DFT results

Compound & Symmetry & Case & Functional & Remark & Volume [Å³ per atom] & observed \\
\hline
Au7Ni2 & P-31m & - & SevenNet-l3i5 (machine-learned potential) & - & 17.0 & - \\
Hf3Ga3Al2 & Pmmm & - & rev-vdW-DF2 & - & 17.9 & - \\
CTe$_{2}$ & Cmce & - & r2SCAN+D3(BJ) & doubtful: two programs disagree under rev-vdW-DF2 & 34.1 & - \\
AgCr$_{4}$Se$_{8}$Zn & F$\bar{4}$3m & - & r2SCAN & - & 21.3 & - \\
Ca3Ag2Al & P4/mmm & - & r2SCAN & - & 25.3 & - \\
C$_{14}$H$_{4}$Te$_{12}$ & P$\bar{1}$ & - & rVV10 & - & 20.9 & - \\
AlCu$_{4}$ & P2$_{1}$3 & -1% biaxial strain in the (110) plane & PBEsol & - & 12.1 & - \\
CoSn & P2$_{1}$/c & - & r2SCAN & - & 15.3 & - \\
Al$_{3}$Nb$_{2}$Ni & R$\bar{3}$m & - & PBEsol & - & 14.6 & - \\
anatase O$_{2}$Ti & - & +2% biaxial strain in the (001) plane & PBEsol & - & 11.5 & unstrained O2Ti (I41/amd): volume 11.17 Å³/atom (diffraction) \\
NbNi$_{6}$Ti$_{5}$ & Immm & - & r2SCAN & - & 13.4 & - \\
Ag$_{2}$Mn$_{2}$Se$_{6}$Ti & P$\bar{3}$1m & - & MACE-MPA-0 (machine-learned potential) & - & 21.4 & - \\
GePdTi & Pnma & - & LDA & - & 14.8 & GePdTi (P-62m): volume 15.52 Å³/atom (293 K, diffraction) \\
Cl$_{3}$RbSr & P4/mbm & - & r2SCAN & - & 34.1 & - \\
AuNiSr$_{2}$ & P6$_{3}$/mmc & - & PBEsol & - & 31.3 & - \\
CoIrAl2Cu2 & C2/m & - & MACE-MPA-0 (machine-learned potential) & - & 12.8 & - \\
BaBi2O4 & Fd-3m & - & r2SCAN & - & 19.6 & - \\
hexagonal SeZn & - & -0.75% uniaxial strain along [1-100] & Stillinger-Weber (force field) & - & 22.7 & unstrained SeZn (P63mc): volume 22.39 Å³/atom (diffraction) \\
Co$_{5}$CuNi & I4mm & - & EAM (force field) & - & 11.2 & - \\
Al$_{2}$Cr & Pnma & spins alternating (010) planes & SOGGA & - & 13.8 & - \\
MoSb$_{3}$W & Cm & - & PBEsol & - & 20.7 & - \\
S$_{2}$Sn$_{3}$Te & P$\bar{3}$m1 & - & PBEsol & - & 25.8 & - \\
Co$_{3}$Ni$_{2}$RuSi$_{4}$ & Fmm2 & - & PBEsol & - & 11.9 & - \\
CaZrO3 & R-3c & - & MACE-MPA-0 (machine-learned potential) & - & 13.6 & CaZrO3 (Pm-3m): volume 12.99 Å³/atom (diffraction) \\